* double perovskite Ba2MgMoO6: GGA-PBEsol density 6.211 g cm⁻³, mean nearest-neighbor separation 2.129 Å, unit cell dimension a 8.067 Å, mean distance between the barium site and the 12 closest atoms 2.854 Å [measured: a = 8.084 Å]
* Mo3Cu [Pm-3n]: r²SCAN density 9.958 g cm⁻³, mean nearest-neighbor separation 2.519 Å, unit cell dimension a 4.894 Å, mean distance between the copper site and the 12 closest atoms 2.736 Å
* In5AlSb3As3 [P3m1]: GGA-PBEsol (remark: doubtful) density 5.404 g cm⁻³
* Pd5Hg [P4/mmm]: r²SCAN density 12.77 g cm⁻³, mean nearest-neighbor separation 2.755 Å, unit cell dimension a 2.933 Å, cell parameter along the c axis 11.08 Å, mean distance between the mercury site and the 12 closest atoms 2.884 Å
* RhBi2 [C2/m]: GGA-PBEsol density 11.79 g cm⁻³, mean nearest-neighbor separation 2.765 Å, unit cell dimension a 12.63 Å, lattice parameter b 4.206 Å, cell parameter along the c axis 5.685 Å, cell angle beta (conventional cell) 103.8 ° [measured: RhBi2 (α, P21/c): density = 11.86 g/cm³ (pycnometric)]
* Ti2VReS8 [Imm2]: rVV10 density 4.361 g cm⁻³, mean nearest-neighbor separation 2.413 Å, unit cell dimension a 3.257 Å, lattice parameter b 24.35 Å, cell parameter along the c axis 5.659 Å, mean distance between the titanium site and the 6 closest atoms 2.432 Å
* TiWCo9Cu [R3m]: r²SCAN (remark: doubtful) density 10.07 g cm⁻³, mean nearest-neighbor separation 2.484 Å, unit cell dimension a 5.046 Å, cell parameter along the c axis 18.52 Å, mean distance between the titanium site and the 12 closest atoms 2.536 Å
* Ti2MnPt2CuGa2 [P-4m2]: GGA-PBEsol density 11.19 g cm⁻³, mean nearest-neighbor separation 2.615 Å, unit cell dimension a 4.014 Å, cell parameter along the c axis 6.852 Å, mean distance between the gallium site and the 8 closest atoms 2.639 Å
* FeHf2Ga2 [P4/mbm]: r²SCAN density 10.81 g cm⁻³, mean nearest-neighbor separation 2.572 Å, unit cell dimension a 6.546 Å, cell parameter along the c axis 3.961 Å, mean distance between the hafnium site and the 6 closest atoms 2.778 Å
* Ta2ReS4Se2 [P3m1]: r²SCAN+D3(BJ) density 7.636 g cm⁻³, mean nearest-neighbor separation 2.479 Å, unit cell dimension a 3.336 Å, cell parameter along the c axis 18.83 Å, mean distance between the rhenium site and the 6 closest atoms 2.504 Å
* Sn3SbO4F3 [R3]: HSE density 4.813 g cm⁻³, mean nearest-neighbor separation 2.010 Å, unit cell dimension a 13.50 Å, cell parameter along the c axis 3.927 Å, mean distance between the antimony site and the 4 closest atoms 1.922 Å
* TaNbAgCo3 [R3m]: r²SCAN (remark: doubtful: the cells may be in different spin or electronic states, so their differences needn't come from the stated change) density 11.32 g cm⁻³, mean nearest-neighbor separation 2.525 Å, cell parameter along the c axis 12.03 Å, mean distance between the silver site and the 6 closest atoms 2.446 Å
* PbSe [Cmcm]: r²SCAN+rVV10 density 8.324 g cm⁻³, mean nearest-neighbor separation 2.813 Å, unit cell dimension a 4.282 Å, lattice parameter b 12.02 Å, cell parameter along the c axis 4.439 Å, mean distance between the selenium site and the 5 closest atoms 3.031 Å [measured: PbSe (clausthalite, cubic, Fm-3m): density = 8.1 g/cm³ (single crystal)]
* Sr2N [R-3m]: rev-vdW-DF2 density 3.621 g cm⁻³, mean nearest-neighbor separation 2.598 Å, unit cell dimension a 3.819 Å, cell parameter along the c axis 20.62 Å, mean distance between the strontium site and the 3 closest atoms 2.598 Å [measured: density = 3.547 g/cm³ (X-ray), a = 3.85 Å]
* Al8P5As3 [Amm2], Amm2 ordering, 54% unlike pairs: HSE density 2.889 g cm⁻³, mean nearest-neighbor separation 2.391 Å, unit cell dimension a 3.927 Å, lattice parameter b 7.855 Å, cell parameter along the c axis 22.19 Å
* TaB3 [R-3m]: r²SCAN density 9.919 g cm⁻³, mean nearest-neighbor separation 1.869 Å, unit cell dimension a 3.043 Å, cell parameter along the c axis 26.73 Å, mean distance between the tantalum site and the 10 closest atoms 2.389 Å